Computed values

PET-OMat-S (machine-learned potential) run on corundum-type Ga2O3 finished: mean atomic volume = 10 A^3/atom; vs observed: Ga2O3 (C2/m): volume = 10.44 Å³/atom (273 K, diffraction)
PBE run on β-GaAlO3 (space group C2/m) finished: mean atomic volume = 10 A^3/atom